| formula | symmetry | case | functional | result | experiment |
|---|---|---|---|---|---|
| Zr₂N₂O | P1 | - | HSE06@PBE | calculated smallest valence-to-conduction band gap at the same k-point 3.280 eV | - |
| NiAs-type NbS | - | - | PBE | mean atomic volume 16.0 Å³ per atom | volume 15.42 Å³/atom (diffraction) |
| Sn₆S | P3̄1c | -1% biaxial strain parallel to (0001) | GFN1-xTB (tight binding) | mean atomic volume 19.7 Å³ per atom | - |
| Zr4AgCu | C2/m | - | LDA (VWN) | density of electronic states g(E) within roughly 0.2 eV on either side of the Fermi level 0.697 states/eV per atom | - |